Pt2B (P63/mmc), Ga substituting for Pt, 1 in 16
functional: PBEsol
average DOS within approximately ±0.4 eV of the Fermi level: 0.416 states/eV per atom

BaTiNiAs2, (100) film, about 12 Å thick
functional: PBEsol
net spin moment: 0.06 Bohr magnetons per atom

(001) NpS surface (Fm$\bar{3}$m), 13.5 Å thick layer
functional: r2SCAN
average DOS within approximately ±0.2 eV of the Fermi level: 0.830 states/eV per atom
spin polarisation near the Fermi level: 41.85 %
largest atomic spin magnetic moment: 4.019 μ_B

CsK$_2$Au$_3$Sb$_2$ (R$\bar{3}$m), cesium-site sodium (Na$_{Cs}$), sublattice concentration 1/4
functional: HSE06
computed largest energy gap near the Fermi level: 1.480 eV
computed gap between the highest occupied and lowest unoccupied levels: 1.480 eV

(100) HgZn$_2$SSe$_2$ surface (I$\bar{4}$m2), 8.0 Å thick layer
functional: PBEsol
electron affinity (EA): 4.32 eV

GdCo2B2 (I4/mmm), (100) surface, 8.8 Å film
functional: PBEsol
mean nearest-neighbour distance: 2.112 angstrom
z$_{max}$ − z$_{min}$ of the slab's atomic positions: 7.026 angstrom
minimum nearest-neighbour distance: 1.886 angstrom

Cu$_4$In$_4$Se$_7$S (Imm2)
functional: HSE06
strong-absorption onset (α = 10 μm⁻¹): 2.044 eV
589 nm reflectivity: 27.38 %
RI at 589 nm: 3.100
absorption index k at 589 nm: 0.513
RI at 193 nm: 2.404
absorption index k at 193 nm: 1.980

(11$\bar{2}$0) Sc$_4$C$_2$SSe surface (P$\bar{6}$m2), 6.9 Å thick layer
functional: r2SCAN+SOC
electron affinity (EA): 3.13 eV

La$_2$Cu$_2$O$_5$ (Pbam)
functional: r2SCAN
a-axis length: 5.436 angstrom
lattice parameter b: 10.50 angstrom
c lattice constant: 3.897 angstrom
experiment: a = 5.535, b = 10.449, c = 3.873 Å (10 K, diffraction, on the paper's own axes)

BaLa$_3$Ag$_4$ (P4/mmm), silver-site indium (In$_{Ag}$), sublattice concentration 1/16
functional: PBEsol
energy of substitution: -0.61 eV

CaMgGe (P4/nmm), germanium-site arsenic (As$_{Ge}$), sublattice concentration 1/8
functional: TM
remark: doubtful: it includes the strain energy of another functional's geometry
energy of substitution: -0.61 eV

SnInSbTe$_4$ (R3m), 2D sheet, 2 ML
functional: LDA
remark: doubtful
valence band maximum below the vacuum level: 5.32 eV